C5H5Br5 (P21/c): calculated and measured properties

Volume. Calculations give 16.01 Å³/atom with rVV10, 16.03 Å³/atom with r2SCAN+rVV10, 16.33 Å³/atom with r2SCAN+D3(BJ) and 14.93 Å³/atom with PET-OMAD-S+D3(BJ) (machine-learned potential). In the lab it is 16.50 Å³/atom (150 K, diffraction).